Simulation summary

[ωB97M-V/SMD//B3LYP-D4] aqueous cleavage of the Si-N bond of Si(OH)3-NHSiH3 (a cluster model of silicon nitride) by H2O2 (keeping its O-O bond), with 3 extra explicit water molecules and 1 M etchant, via an associative route other than the lowest route identified (remark: this method missed its lab check; ωB97M-V's Si-N barriers are far below those from measured etch rates): ΔG‡ at 25 °C (maximum rise in G from the reactants or any prior minimum) = 100.6 kJ mol⁻¹
[rev-vdW-DF2] Si(CH3)2(OC(CH3)(CHC(CH3)(O)))* → Si(CH3)(OC(CH3)(CHC(CH3)(O)))* + CH3* on the Co(0001) surface (remark: this method missed its lab check): Ea from the adsorbed reactant = 0.53 eV
[r2SCAN-D4//ωB97X-D3(BJ)] gaseous AlHPh, name: hydrido(phenyl)aluminium (remark: not checked against measurements): vertical ionization potential = 7.37 eV, adiabatic IP = 6.58 eV, EA (vertical) = 0.78 eV, electron affinity (adiabatic) = 1.04 eV, vertical detachment energy (VDE) of the anion = 1.34 eV
[PBEsol + non-self-consistent spin-orbit coupling on rescaled r2SCAN geometries] Mo (Im-3m, #229), free-standing 0.91 nm thick (111) film, 10 monolayers, 300 K, transport along [1-21] (remark: not checked against measurements): ballistic conductance per unit width for a Fermi level shift of -0.2 eV = 8.18 G₀/nm, ballistic conductance per unit width for a Fermi level shift of -0.1 eV = 7.35 G₀/nm, ballistic conductance per unit width for a Fermi level shift of +0.1 eV = 6.74 G₀/nm, ballistic conductance per unit width for a Fermi level shift of +0.2 eV = 5.70 G₀/nm
[DFT-r2SCAN] B-Ta2O5, point defect Ag_i (remark: a lower state may be missing; the spin is unsure): number of unpaired electrons (q = +5) = 0.0, number of unpaired electrons (q = +4) = 1, number of unpaired electrons (q = +2) = 1, number of unpaired electrons (q = +1) = 0.0, local magnetic moment on the Ag atom in charge state +4, within its PAW sphere = 0.26 μB, local magnetic moment on the Ag atom in charge state +2, within its PAW sphere = 0.43 μB
[RPBE//rev-vdW-DF2] reaction Ni(acac)* + H* → Ni* + Hacac* on Ni(111), Hacac: acetylacetone (enol), acac: acetylacetonate (remark: the saddle is only one stage's, and another may be higher; DFT didn't follow the whole path): activation barrier from reactants adsorbed at infinite separation = 2.15 eV
[DFT-PBEsol] 4H-SiC, point defect Na_C, 4H phase, off-center Na_C(h) in the +3 charge state, akin to a vacancy-interstitial complex (remark: from a small supercell, whose images affect the defect strongly): shortest Na–Si distance among the neighbors of Na and of its initial site = 2.28 Å, distance r(Na–C) to the 2 nearest C atoms adjacent to Na or to its site before relaxation = 2.34 Å, Na–Si distance for the 2nd to 3rd nearest Si atoms among the neighbors of Na and of its initial site = 2.39 Å, sodium–carbon separation for the 3rd to 4th closest C atoms in the combined coordination environment of Na and its starting site = 2.47 Å, d(Na–Si) for the 4th closest Si atom among the neighbours of Na and of its initial site = 3.04 Å
[PBE0-D3(BJ)//ωB97X-D3(BJ)] gaseous AlH3(OH2), name: aquatrihydridoaluminium (remark: not checked against measurements; the ion is at best metastable; a dipole-bound anion wouldn't show in this basis): EA_ad (anion is a loosely bound fragment complex) = 0.15 eV
[RPBE] rock-salt TiN(111)–fcc Ir(111) boundary where TiN ends in a plane of N atoms, stacking from bottom to top, 13:16 coincidence cell, strain ≤ 0.4%, close-packed rows rotated by 14° from one crystal to the next (remark: the same calculation in r2SCAN missed its lab check; an idealized interface): Wad (Ir on TiN) = 1.17 J/m2
[transition-state theory on optB88-vdW//r2SCAN+rVV10] amorphous SiO2 with 4.1 OH per nm², reaction Ru(tmm)(CO)3 → Ru(tmm)(CO)2* + CO (Ru(tmm)(CO)3 = tricarbonyl(trimethylenemethane)ruthenium) at a full inhibitor layer of butylphosphonic acid (bound by BuPO3H2 + OH* → PC4H10O3* + H2O; 3.4 per nm²), 1.45 nm² cell, gas at 10 Pa (remark: not checked against measurements; from a constrained structure, not a true saddle; one patch of a glass that a learned potential made; the slab has a lower form; with estimated vibrations): log10 of the surface reaction rate constant relative to the adsorbed state, k in s⁻¹, T = 250 °C = -23.2
[LC-ωPBE-D3(BJ)/SMD//B3LYP-D4] the aqueous cleavage of the Zr-N bond of ZrF3-NHZr(OH)3 (a cluster model of the oxidised surface of a nitride of Zr) by F⁻, 3 further explicit waters, etchant at 1 mol/L, a path on which the metal first binds the new group (remark: this method missed its lab check; the change with temperature is unreliable; the metal has fewer neighbors than in many solids, so may react far more easily than its film; the metal may hold too few waters; ωB97M-V's barriers on metals are below measured ones; forms with a further bridge, which can be much lower, were left out): lg(k/s⁻¹) per bond from Eyring theory at 80 °C and c(etchant) = 1 mol/L = -0.5
[transition-state theory on ωB97M-V//r2SCAN+rVV10] Si(100) (2×1) reconstructed surface with every dimer atom capped by one H, reaction Mo(CO)6 → Mo(CO)5* + CO, supercell area 1.18 nm², p_gas = 10 Pa (remark: r2SCAN+rVV10 missed its lab check on sticking probabilities): log10 of the site-normalized net reaction rate in s⁻¹ at 150 °C, with competing channels neglected = -10.4, log10 of the site-normalized net reaction rate in s⁻¹ at 250 °C, with competing channels neglected = -8.3, log10 of the site-normalized net reaction rate in s⁻¹ at 350 °C, with competing channels neglected = -6.8, log10 of the site-normalized net reaction rate in s⁻¹ at 450 °C, with competing channels neglected = -5.7
[scalar-relativistic Hartree-Fock] boron–titanium neutral-atom pair in isolation, for the lowest-energy unrestricted determinant found (remark: unlike r2SCAN's): net number of unpaired spins at a separation of 0.15 Å = 1, net number of unpaired spins at a separation of 0.2 Å = 1, net number of unpaired spins at a separation of 1.5 Å = 5, net number of unpaired spins at a separation of 1.6 Å = 5
[r2SCAN + Boltzmann transport] LiNi2Si (Fm-3m) (remark: this method missed its lab check): phonon-limited electron mean free path at 295 K, calculated as ρλ divided by the phonon-limited resistivity = 10.1 nm, λe (current-weighted, T = 295 K) = 14.1 nm
[HSE06 on r2SCAN geometries] amorphous In-Zn-O with In:Zn = 5:1, Zn atom (bonded to 5 O; 3.50 Å from the defect) at an O vacancy holding one H (charge +1; as H on metal; the missing O was bonded to 3 In; nearest metals In at 2.1 Å, In at 2.3 Å, In at 2.5 Å, In at 3.1 Å and In at 3.2 Å) (remark: such values missed their lab check; a learned potential made the glass): ⁶⁷Zn quadrupolar coupling constant C_Q = 32.4 MHz
[r2SCAN + SOC] LiBi intermetallic (P4/mmm, #123) (remark: not checked against measurements): λ = 0.696, transport electron-phonon coupling constant λtr along a = 0.825, transport electron-phonon coupling strength λtr for current along c = 0.690, logarithmic average phonon frequency ω_log = 7.64 meV [measured: electron–phonon coupling constant 0.66 (by McMillan's formula, inverted McMillan formula)]
[ωB97M-V/SMD//B3LYP-D4] aqueous reaction H15FSi10 (SMILES F[SiH]1[SiH]2[SiH2][SiH]3[SiH2][SiH]([SiH2]2)[SiH2][SiH]1[SiH2]3) + H2O2 → H15FOSi10 (SMILES F[SiH]1O[SiH]2[SiH2][SiH]3[SiH2][SiH]([SiH2]2)[SiH2][SiH]1[SiH2]3) + H2O, un-ionized molecules at 1 M in pure water, without explicit solvation (remark: checked against only a few measurements): Gibbs free energy of reaction at 25 °C = -500.2 kJ mol⁻¹, reaction electronic energy = -515.2 kJ mol⁻¹
[RPBE//rev-vdW-DF2] CH2CH(CH2)O* on Ir(111) (remark: the same calculation in rev-vdW-DF2 missed its lab check): E_form (ref. CH4(g), H2O(g), H2(g)) = 4.05 eV
[rev-vdW-DF2] reaction Rh(CH2CHCH2)(CO)2(g) + 2 H2O(g) → Rh(s) + 2 CO2(g) + 3/2 C2H2(g) + 3 H2(g) (remark: this method missed its lab check, putting depositions too far uphill): reaction energy (electronic) = 3.05 eV, reaction free energy at 200 °C with each gas at 1 bar = 0.50 eV, reaction free energy at 300 °C with each gas at 1 bar = 0.10 eV, reaction free energy at 400 °C with each gas at 1 bar = -0.31 eV
[scalar-relativistic r2SCAN] lanthanum–iridium neutral-atom pair in isolation, lowest state identified, negative values mean the iridium end is negative: dipole moment with the atoms 0.9 Å apart = 2.06 D, dipole moment with the atoms 1 Å apart = -1.53 D, dipole moment with the atoms 1.1 Å apart = -3.78 D, dipole moment with the atoms 1.2 Å apart = -4.90 D, dipole moment with the atoms 1.3 Å apart = -5.44 D, dipole moment with the atoms 1.4 Å apart = -5.66 D
[r2SCAN+rVV10] bare bixbyite In2O3(111), ligand transfer O* + SF4 → O-SF3* + F*, which hands F to a top In atom (originally bonded to 5 O), 1.78 nm² cell (remark: not checked against measurements; a lower path may exist; the ligand ends on another atom): activation barrier relative to the adsorbed state = 0.10 eV, ΔETS (relative to the separated reactants) = -0.95 eV, overall activation barrier (maximum energy increase from any state to a subsequent one) = 0.10 eV
[CCSD(T)//ωB97X-D3(BJ)] gas-phase dissociative ionization e⁻ + phenol → OPh⁺ + H + 2 e⁻: 0 K thermochemical limit for the reaction = 12.26 eV
[DFT-r2SCAN] OsAl intermetallic (Pm-3m, #221), C trapped at a vacancy of Al, C with 4 Os and 1 Al neighbors, including vacancy formation, C and Al chemical potentials from diamond and pure Al (remark: not checked against measurements): E_sol (no ZPE) = 4.06 eV
[DFT-PBEsol] a 2-atom Al cluster on bare β-Si3N4(0001), lowest form found, unreacted with the surface (remark: the same calculation in r2SCAN+rVV10 missed its lab check; the surface is metastable, as it has a lower form): per-atom dissociation energy of the supported cluster into isolated adatoms = -0.48 eV, ΔE for detaching one adatom to infinite separation on the surface = -0.96 eV, energy per atom relative to the bulk metal = -0.58 eV, mean adsorption energy per atom relative to free atoms (positive = exothermic) = 4.39 eV